DFT results

Within MACE-MPA-0 (machine-learned potential), O2S2SnTi (Cmmm, orthorhombic) (remark: without LO-TO splitting) is found to have a top optical phonon of 592 cm⁻¹. Within MACE-MPA-0 (machine-learned potential), NbNi2Sc (Pm, monoclinic) (remark: without LO-TO splitting) is found to have a top optical phonon of 207 cm⁻¹. Within PET-OMAD-S (machine-learned potential), Li3Pb (Fm-3m, cubic) (in the Li3Ge lattice) (remark: without LO-TO splitting) is found to have a top optical phonon of 416 cm⁻¹. MoO6W (Pm, monoclinic) ([010] axis strained uniaxially by +2.4%) was studied in rVV10 (remark: without LO-TO splitting), where its top optical phonon equals 999 cm⁻¹. WRu (P4/mmm) was studied in PET-MAD-S 1.6 (machine-learned potential) (remark: without LO-TO splitting), where its top optical phonon equals 181 cm⁻¹. CdPbSTe (R3m) was studied in PET-OMat-S (machine-learned potential) (remark: without LO-TO splitting), where its top optical phonon equals 167 cm⁻¹. CrN (P-6m2, hexagonal) was studied in DFT (PBE) (remark: without LO-TO splitting), where its top optical phonon equals 574 cm⁻¹. Experimentally, CrN (Fm-3m) has a highest zone-centre phonon of 403 cm⁻¹ (film, 300 K, far-infrared ellipsometry). Ge2ZrSnO6 (R3m) (at 3 GPa) was studied in DFT (PBEsol) (remark: without LO-TO splitting), where its top optical phonon equals 801 cm⁻¹. An ultrathin sheet of GaS was studied in PBEsol+D3(BJ) (remark: without LO-TO splitting), where its top optical phonon equals 368 cm⁻¹. Within DFT (PBEsol), AsIn2P (P3m1, trigonal) (remark: without LO-TO splitting) is found to have a top optical phonon of 319 cm⁻¹. Within GFN1-xTB (tight binding), cubic S2Ti (pressurized to 8 GPa) (remark: without LO-TO splitting) is found to have a top optical phonon of 394 cm⁻¹. Within DFT (PBEsol), O5Ta2 (Cmmm, orthorhombic) ([010] axis strained uniaxially by +1%) (remark: without LO-TO splitting) is found to have a top optical phonon of 826 cm⁻¹. chalcopyrite AgAlS2 (I-42d) was studied in DFT (PBE) (remark: without LO-TO splitting), where its top optical phonon equals 420 cm⁻¹. alabandite (MnS) (pressurized to 6 GPa) was studied in DFT (PBE) (remark: not the ground state; without LO-TO splitting), where its top optical phonon equals 269 cm⁻¹. Measurements on MnS (rock salt, Fm-3m) at ambient pressure find a highest zone-centre phonon of 185 cm⁻¹ (infrared reflectance). GeSiO4 (Cmmm) (+2% biaxial strain in the (001) plane, other dimensions held) was studied in PET-OMat-S (machine-learned potential) (remark: without LO-TO splitting), where its top optical phonon equals 794 cm⁻¹. Within PET-OMAD-S (machine-learned potential), K5RbS6 (Amm2) (remark: without LO-TO splitting) is found to have a top optical phonon of 475 cm⁻¹. AlCu2Ni (F-43m, cubic) (pressurized to 3 GPa) was studied in rVV10 (remark: without LO-TO splitting), where its top optical phonon equals 307 cm⁻¹. AsIn4P2Sb (R3m, rhombohedral) was studied in GFN1-xTB (tight binding) (remark: without LO-TO splitting), where its top optical phonon equals 330 cm⁻¹. Within DFT-LDA, CuSe (P4/nmm) (remark: without LO-TO splitting) is found to have a top optical phonon of 246 cm⁻¹. Experimentally, CuSe (hexagonal CuSe, P63/mmc) has a highest zone-centre phonon of 262 cm⁻¹ (powder, micro-Raman spectroscopy). Within DFT-LDA, RbBr (Pm-3m) (+2% biaxial strain in the (001) plane) (remark: without LO-TO splitting) is found to have a top optical phonon of 81 cm⁻¹. Experimentally, RbBr (Fm-3m) has a highest zone-centre phonon of 88 cm⁻¹ (film, far-infrared transmission). Within DFT (PBE), rock salt AsSc (Fm-3m, cubic) (remark: without LO-TO splitting) is found to have a top optical phonon of 234 cm⁻¹. F4KSc (I-4m2, tetragonal) was studied in PET-MAD-S 1.6 (machine-learned potential) (remark: without LO-TO splitting), where its top optical phonon equals 581 cm⁻¹. TiHf2NbO8 (Cmmm) was studied in MACE-MPA-0 (machine-learned potential) (remark: without LO-TO splitting), where its top optical phonon equals 683 cm⁻¹. Within PET-MAD-S 1.6+D3(BJ) (machine-learned potential), Al5AsN4 (I-4, tetragonal) (remark: without LO-TO splitting) is found to have a top optical phonon of 674 cm⁻¹.